formula  space group  system  measured  theory  remark  result
monoclinic ordered Mg0.125Zn0.875O  Pm, no. 6  +1.6% biaxial strain in the (010) plane  -  PET-OMat-S (machine-learned potential)  -  strain-induced change in total energy 3.751 meV atom⁻¹; mean biaxial stress (tension positive) 3.059 GPa
Hf3NbO8  P4/mmm  -  -  MACE-MPA-0 (machine-learned potential)  -  cell volume per atom 10.8 Å^3/atom
trigonal InAl5Sb6  P31m, no. 157  -2% biaxial strain in the (0001) plane  -  DFT (LDA)  -  lattice constant a 7.395 Å; unit-cell parameter c 7.254 Å; mass density 4.738 g cm⁻³; mean nearest-neighbour distance 2.631 Å; d_min(Sb–first shell) 2.608 Å; first-shell Sb bond distance (max.) 2.785 Å
tetragonal ordered Zr0.5Hf0.5O2  P-4m2, no. 115  +1% biaxial strain in the (001) plane  -  HSE06@PBE  -  theoretical minimum direct energy gap 6.218 eV
monoclinic NiFeBa4O8  Pc, no. 7  +0.75% biaxial strain in the (001) plane  -  DFT-PBE  -  cell volume per atom 17.2 Å^3/atom
rhombohedral ordered Sc0.5In0.5N  R-3m, no. 166  -  -  PET-MAD-S 1.6+D3(BJ) (machine-learned potential)  -  ΔHf -1.16 eV per atom
rhombohedral SnSi6C7  R3m, no. 160  -  -  DFT-PBEsol  -  directionally averaged hole effective mass (harmonic mean) 0.611 mₑ
monoclinic Ta3SbN4O4  Cm, no. 8  -  -  PET-OMat-S (machine-learned potential)  -  cell volume per atom 13.8 Å^3/atom
TaCo2  Fd-3m  -  -  SevenNet-0 (machine-learned potential)  -  ΔHf -0.25 eV per atom
MgH4O2Cl2  C2/m  +1.12% shear strain between [001] and [010]  -  GW (G0W0 from PBE)  -  theoretical energy band gap 8.34 eV
CsCl-type ruthenium aluminide  -  -1.2% biaxial strain in the (001) plane  unstrained RuAl (Pm-3m): volume = 13.39 Å³/atom (diffraction)  DFT-PBEsol  -  cell volume per atom 13.0 Å^3/atom
cubic NbAg3S4  P-43m, no. 215  -  -  DFT-PBE  -  ΔHf -0.51 eV per atom
PbCdS2O6  Pm  -  -  HSE06@PBE  -  theoretical minimum direct energy gap 4.594 eV
trigonal NiMoP2  P-3m1, no. 164  -0.8% biaxial strain in the (0001) plane  -  DFT-PBEsol  -  lattice constant a 3.283 Å; unit-cell parameter c 5.570 Å; mass density 6.917 g cm⁻³; mean nearest-neighbour distance 2.305 Å; d_min(Ni–first shell) 2.253 Å; first-shell Ni bond distance (max.) 2.253 Å
cubic Fe3Ge  Pm-3m, no. 221  -  saturation moment per atom = 1.65 μB (cubic)  PBE+rVV10L  -  net spin moment 1.57 μB per atom
rhombohedral ordered AlAs0.5Sb0.5  R3m, no. 160  -  -  PBEsol0  -  theoretical minimum direct energy gap 1.684 eV
ZrSSe  -  isolated sheet, +2% biaxial strain in its plane  -  GFN1-xTB (tight binding)  without LO-TO splitting  ω_max(Γ) 257 cm-1
RuCo3PdSi10  Cm  at 12 GPa  -  DFT-r2SCAN  -  lattice constant a 12.23 Å; unit-cell edge length b 3.672 Å; unit-cell parameter c 9.261 Å; mass density 5.797 g cm⁻³; mean nearest-neighbour distance 2.248 Å; average Pd-site bond length (8 nearest neighbors) 2.487 Å
hexagonal Nb5TaN6  P-6m2, no. 187  +2.4% biaxial strain in the (0001) plane  -  PW91  -  density of electronic states g(E) within roughly 0.4 eV on either side of the Fermi level 0.248 states/eV per atom
MnPtGa  P63/mmc  -2.4% biaxial strain in the (0001) plane, other dimensions held  unstrained MnPtGa (P63/mmc): saturation moment per atom = 1.1 μB (single crystal, 2 K, SQUID-VSM magnetometry)  DFT (LDA)  -  net spin moment 1.01 μB per atom
trigonal ZnCuO2  P3m1, no. 156  -  -  MACE-MPA-0 (machine-learned potential)  -  GH 25.03 GPa; polycrystalline Young's modulus (Hill) 70.49 GPa; elastic constant C11 170.9 GPa; elastic constant C12 123.9 GPa; elastic constant C13 97.74 GPa; elastic constant C33 172.4 GPa
TiSi2GeO8  P-1  at 16 GPa  -  DFT-PBEsol  -  directionally averaged hole effective mass (harmonic mean) 1.400 mₑ
palmierite-type strontium orthovanadate  -  -  volume = 14.10 Å³/atom (diffraction)  DFT-PBEsol  -  cell volume per atom 13.9 Å^3/atom
wurtzite gallium nitride  P63mc, no. 186  -  band gap = 3.45 eV (wurtzite, 298 K)  DFT-PBE  -  theoretical minimum direct energy gap 1.954 eV
monoclinic yttrium niobate (YNbO4)  P21/c, no. 14  -  -  MACE-MPA-0 (machine-learned potential)  -  lowest q = 0 optical phonon frequency ν_opt (minus sign if imaginary) -178.5 cm-1
orthorhombic Zr3SrBa2O9  Pmm2, no. 25  -  -  MACE-MPA-0 (machine-learned potential)  without LO-TO splitting  ω_max(Γ) 765 cm-1
orthorhombic PbTi2Ba3O9  Cmmm, no. 65  -  -  RPBE  -  conduction-band effective mass 0.44 mₑ
tetragonal Sn2LaKO6  P4/mmm, no. 123  +1.5% biaxial strain in the (110) plane  -  BLYP+D3(BJ)  -  cell volume per atom 14.3 Å^3/atom
orthorhombic ordered Ge0.5Si0.5O2  Cmmm, no. 65  at 6 GPa  -  PW91  -  conduction-band effective mass 0.34 mₑ
Cs2CuScCl6  P-3m1  -  -  PBE0  -  theoretical minimum direct energy gap 4.359 eV
monoclinic ordered Sc0.875Al0.125N  C2/m, no. 12  -  -  DFT-PBE  doubtful: the gap is so narrow that the bands may be crossed or inverted  theoretical energy band gap 0.13 eV
InGaS3  C2/m  +1% biaxial strain in the (100) plane  unstrained InGaS3 (P61): band gap = 2.73 eV (imaging spectroscopic ellipsometry)  DFT-PBE  -  theoretical minimum direct energy gap 0.594 eV